Calculated properties

Task: estimate the r2SCAN result for Ta₂SrBa₃O₉ in P6₃/m, no. 176 (+0.8% biaxial strain in the (0001) plane).
Answer: volume per atom 16.7 Å3/atom
Experiment gives unstrained Ta2SrBa3O9 (P63/m) a volume of 16.35 Å³/atom (diffraction).

Task: estimate the vdW-DF3-opt2 result for Pt3Pd2Cu in P-3m1 (at 6 GPa).
Answer: volume per atom 14.2 Å3/atom